Simulation summary

When ordered Hf0.5Zr1.5N [Amm2, No. 38] is calculated with SevenNet-l3i5 (machine-learned potential) (remark: without LO-TO splitting), the highest optical phonon frequency at Γ is 476 cm^-1.
We ran MACE-MPA-0 (machine-learned potential) on Mg2ScCu3 [P4/mmm, No. 123] (remark: without LO-TO splitting) and found that its highest optical phonon frequency at Γ is 245 cm^-1.
When WTiS2Se2 [R3m, No. 160] (lattice fixed to that of WSnS2Se2) is calculated with r2SCAN+rVV10, the mean density of states in a window of roughly ±0.2 eV centred on E_F is 0.406 states/eV per atom.
We ran PET-OMAD-S+D3(BJ) (machine-learned potential) on K3TeF [Pm-3m, No. 221] and found that its lattice thermal conductivity at 300 K, averaged over x, y and z is 1.264 W m⁻¹ K⁻¹ and its orientation-averaged phonon thermal conductivity at 300 K for isotopically pure material is 1.271 W m⁻¹ K⁻¹.
We ran DFT-HSE06 on ScCdGaAl [Pmmm, No. 47] (lattice fixed to that of ScZnGaAl) and found that its lowest Γ-point phonon frequency excluding acoustic modes (imaginary reported as negative) is 123.6 cm^-1.
In experiments on FeGe (P6/mmm), the ordered moment is 1.7 μB (hexagonal, for Fe, neutron diffraction). When hexagonal iron germanide [P6/mmm, No. 191] is calculated with WC, the mean density of states in a window of roughly ±0.2 eV centred on E_F is 0.803 states/eV per atom, the spin polarisation of the electronic states near the Fermi level is -44.53 % and the largest local magnetic moment (spin contribution) is 1.478 μ_B.
When Cu3NbS4 (P-43m) is measured, the volume is 20.80 Å³/atom (294 K, diffraction). When sulvanite copper niobium sulfide [P-43m, No. 215] is calculated with DFT-r2SCAN, the mean atomic volume is 20.6 Å³/atom.
When cobalt monogermanide [Pnma, No. 62] (lattice fixed to that of CoSi) is calculated with DFT-r2SCAN, the average nearest-neighbor distance is 2.244 angstrom and the average of the 10 shortest interatomic distances from the Ge site is 2.479 angstrom.
When NbAgCo3Ni [R3m, No. 160] (+0.75% biaxial strain parallel to (0001)) is calculated with CHGNet 0.3.0 (machine-learned potential) (remark: without LO-TO splitting), the highest optical phonon frequency at Γ is 268 cm^-1.
When CaMgSe2 [P4/mmm, No. 123] is calculated with GLLB-SC, the directionally averaged hole effective mass (harmonic mean) is 0.437 m_0.
When Pb2ZnO2I2 [C2/m, No. 12] is calculated with DFT-HSE06, the calculated electronic band gap is 3.13 eV.
When YAgO2 [P63/mmc, No. 194] (under 4 GPa pressure) is calculated with DFT-r2SCAN, the volumetric change is -3.244 %.
When HfZrMo2 [P4/mmm] is calculated with WC, the mean density of states in a window of roughly ±0.2 eV centred on E_F is 1.625 states/eV per atom and the average Fermi velocity is 4.065 10⁵ m/s.
When MgTiO3 (R-3) is measured, the longitudinal speed of sound is 8.38 km/s (ilmenite structure, polycrystal), the transverse speed of sound is 4.49 km/s (ilmenite structure, polycrystal) and the Debye temperature is 687 K (from elastic constants, from the density and sound velocities measured by Liebermann). We ran PET-OMAD-S (machine-learned potential) on geikielite (magnesium metatitanate) [R-3, No. 148] and found that its single-crystal elastic constant C44 is 82.14 GPa, its isotropic Poisson ratio (VRH) is 0.278, its longitudinal wave velocity of the polycrystalline aggregate is 8.535 km/s, its transverse wave speed c_T in a polycrystalline solid is 4.733 km/s and its Debye characteristic temperature from elastic data is 724.0 K.
We ran HSE06+D3(BJ) on TiPtS2Se2 [P-3m1] and found that its bulk modulus B is 51 GPa.
We ran LAK on ordered In0.5Al0.5 [Cmcm, No. 63] (remark: doubtful) and found that its mean density of states in a window of roughly ±0.2 eV centred on E_F is 0.365 states/eV per atom.